DFT results

L11 NiCu (R-3m) by r²SCAN → V/N 10.9 Å^3/atom
tetragonal WMo8 (I4/mmm) by r²SCAN → V/N 15.7 Å^3/atom
rhombohedral Ag3SbTe3 (R3c) by r2SCAN+rVV10 → V/N 28.5 Å^3/atom
Sr-åkermanite (strontium magnesium disilicate) (P-42_1m) by r2SCAN+rVV10 → V/N 13.7 Å^3/atom; vs experiment: volume = 13.81 Å³/atom (293 K, diffraction)